Calculated properties

HSE06@PBE run on K4CdP2 (space group R-3m) finished: calculated band gap = 1.52 eV
PBE0 run on ordered SnS0.25Se0.25Te0.5 (space group P2/m, #10), -3% (001) biaxial strain (remark: doubtful: the step to a band edge, which was taken from another method's bands, may not hold here) finished: calculated band gap = 0.96 eV
HSE06@PBE run on Lu2Si2O7 (space group Fd-3m, #227), +0.5% uniaxial deformation along [110] finished: calculated band gap = 7.16 eV [measured: unstrained Lu2Si2O7 (C2/m): optical gap = 7.15 eV (10 K, exciton peak in synchrotron VUV luminescence excitation)]
GGA-PBE run on Ga2AlP2Sb (space group Cm), on the lattice of Ga2AlAs2Sb finished: calculated band gap = 0.33 eV
GGA-PBE run on ordered Cd0.25Zn0.75O (space group P1, #1) finished: calculated band gap = 0.35 eV [measured: Cd0.25Zn0.75O (alloy, P63mc): band gap = 2.46 eV (film, near-band-edge luminescence)]
HSE run on HfSiO4 (space group P2, #3) finished: calculated band gap = 6.37 eV [measured: HfSiO4 (amorphous): band gap = 6.0 eV]
GGA-PBEsol run on ordered SnS0.5Se1.5, two-dimensional structure finished: calculated band gap = 0.76 eV
r²SCAN run on Ga5AlAs5Sb (space group P3m1, #156) (remark: doubtful: the gap is so narrow that the bands may be crossed or inverted) finished: calculated band gap = 0.13 eV
mBJ run on AlGe2TaO6 (space group Fm-3m), at 8 GPa finished: calculated band gap = 2.84 eV
HSE run on TiSSe (space group P3m1, #156), in the HfSSe lattice finished: calculated band gap = 0.83 eV
GGA-PBEsol run on hcp In, relaxed from hcp finished: calculated band gap = 0.00 eV [measured: In (phase not stated): band gap = 0 eV (a metal, no gap)]
r2SCAN0 run on ScBiO2Te (space group I4mm, #107), -3% (110) biaxial strain finished: calculated band gap = 2.29 eV
AM05 run on Ca6BiSiN2 (space group Fm-3m, #225) finished: calculated band gap = 0.00 eV
HSE run on ordered ZnSe0.8Te0.2 (space group I-4m2, #119), shear strain of +4.5% between the [110] and [001] directions finished: calculated band gap = 1.99 eV
SCAN run on LuGaO3 (space group R3c) finished: calculated band gap = 4.33 eV
GGA-PBEsol run on InSe (space group I4/mcm), on the lattice of InTe finished: calculated band gap = 0.17 eV [measured: unstrained InSe (phase not stated): band gap = 1.2 eV (direct, bulk)]
GGA-PBE run on half-Heusler DyPdBi (remark: not the ground state) finished: calculated band gap = 0.00 eV
GGA-PBE run on PdPb4 (space group Ccce, #68), +0.5% uniaxial deformation along [010] finished: calculated band gap = 0.00 eV
GGA-PBE run on La2PbTiO6 (space group R-3, #148) finished: calculated band gap = 2.20 eV
PBE+D3 run on MgCdZn2O4 (space group Pm), -1% uniaxial strain along [001] finished: calculated band gap = 0.77 eV
HSE06@PBE run on TlNaBa2I6 (space group P4/mmm, #123), in the TlNaPb2I6 lattice finished: calculated band gap = 2.06 eV
HSE06@PBE run on theta-Al2O3, +3% (001) biaxial strain finished: calculated band gap = 6.08 eV [measured: unstrained Al2O3 (θ, C2/m): band gap = 7.4 eV]
GGA-PBE run on TiO2(B) finished: calculated band gap = 2.71 eV [measured: band gap = 3.0 eV (TiO2 (B), n-type)]
GGA-PBE run on ordered Ga1.5Al0.5O3 (space group Cm, #8), 5 GPa finished: calculated band gap = 2.68 eV [measured: Ga1.5Al0.5O3 (alloy, monoclinic beta, C2/m): band gap = 5.15 eV (film, XPS energy loss onset)]